HgAg2Ni (C2/m), +1.6% biaxial strain in the (100) plane by DFT-PBE → atomic volume 17.2 Å3/atom
CsCl-type TaRu by PET-OMat-S (machine-learned potential) (remark: doubtful: the cell is unstable against strain in DFT) → single-crystal elastic constant C11 218.1 GPa, single-crystal elastic constant C12 262.6 GPa, single-crystal elastic constant C44 59.55 GPa
Fe2Ni (P-3m1) by DFT-PBE → length of lattice vector a 4.028 angstrom, c 2.461 angstrom, calculated density 8.180 g cm⁻³, mean nearest-neighbor separation 2.453 angstrom, smallest first-neighbour distance of nickel 2.461 angstrom, maximum distance from Ni to its first-shell neighbors 2.476 angstrom
In4BAsSb4 (R3m) by DFT-PBE → atomic volume 31.4 Å3/atom
ordered Zn0.5Hg0.5Se0.5Te0.5 (Pmm2), -1% biaxial strain in the (100) plane by DFT-PBE → wavenumber of the lowest-lying optical phonon at the Brillouin zone centre (negative if imaginary) 32.53 cm⁻¹
VSeTe (P-3m1) by TPSS (remark: doubtful: it includes the strain energy of another functional's geometry) → formation enthalpy -0.51 eV/atom
Hf2ZrS6 (C2/m), -1.5% biaxial strain in the (001) plane by PBE+D3(BJ) → maximum distance from S to its first-shell neighbors 2.546 angstrom, strain component in the direction normal to (001) 0.538 %
ordered Hg0.5Zn0.5Se (P3m1) by DFT-PBEsol → atomic volume 25.5 Å3/atom
ordered GeS1.25Te0.25Se0.5 (Cm) by DFT (LDA) (remark: doubtful: it includes the strain energy of another functional's geometry) → formation enthalpy -0.22 eV/atom
As2Te3 (C2/m), +1.6% uniaxial strain along [100], other dimensions held by PBE+D3(BJ) (remark: doubtful: the gap is so narrow that the bands may be inverted) → harmonic mean of the directional hole effective masses 0.117 m_e; vs observed: unstrained As2Te3 (C2/m): hole mass 0.5 m_e
TiCoRuTa (P4mm) by PET-OMat-S (machine-learned potential) (remark: without LO-TO splitting) → highest-frequency Γ mode without LO–TO splitting 282 cm⁻¹
moncheite (PtTe2) by rev-vdW-DF2 → calculated density 9.926 g cm⁻³, mean nearest-neighbor separation 2.721 angstrom, length of lattice vector a 4.071 angstrom, c 5.249 angstrom, mean Pt-site bond distance (CN = 6) 2.721 angstrom; vs observed: density 10.16 g/cm³ (moncheite), a = 4.01, c = 5.2 Å (CdI2 type (C6))
Ge2SbInTe5 (P3m1), +2.4% biaxial strain in the (0001) plane, other dimensions held by DFT (r2SCAN) → average DOS within approximately ±0.4 eV of the Fermi level 0.226 states/eV per atom
ordered Sn1.5Si1.5N4 (Pm), +2.4% biaxial strain in the (010) plane, other dimensions held by revTPSS → conduction-band effective mass 0.25 m_e
HfCr3N4 (Pm-3m) by MACE-MPA-0 (machine-learned potential) (remark: not the ground state) → atomic volume 9.7 Å3/atom
MoMnN2 (P-6m2) by DFT-PBEsol → atomic volume 9.0 Å3/atom
B20 CoSi, +1% biaxial strain in the (111) plane by DFT-PBE (remark: without LO-TO splitting) → highest-frequency Γ mode without LO–TO splitting 421 cm⁻¹; vs observed: unstrained CoSi (P213): highest zone-centre phonon 420 cm⁻¹ (single crystal, infrared reflectivity)
Sn3Si2GeSe12 (P1) by mBJ (remark: doubtful) → conduction-band effective mass 1.16 m_e
NiAs-type AlP by PET-OMat-S (machine-learned potential) → wavenumber of the lowest-lying optical phonon at the Brillouin zone centre (negative if imaginary) 164.8 cm⁻¹
MoTaTe4 (P-6m2) by rev-vdW-DF2 → average DOS within approximately ±0.2 eV of the Fermi level 0.560 states/eV per atom
Hg4CdSeTe4 (I-4) by DFT (r2SCAN) → atomic volume 34.3 Å3/atom
Ni2RuTiSi8 (P2/m) by DFT (r2SCAN) → formation enthalpy -0.28 eV/atom
TaAs2 (C2/m), -0.8% biaxial strain in the (010) plane by PET-OMAD-S+D3(BJ) (machine-learned potential) (remark: without LO-TO splitting) → highest-frequency Γ mode without LO–TO splitting 295 cm⁻¹; vs observed: TaAs2 (C2/m): highest zone-centre phonon 286 cm⁻¹ (by Raman scattering, on a single crystal)
Hf2MnGa2Si (Pbcm) by DFT-PBE → atomic volume 17.1 Å3/atom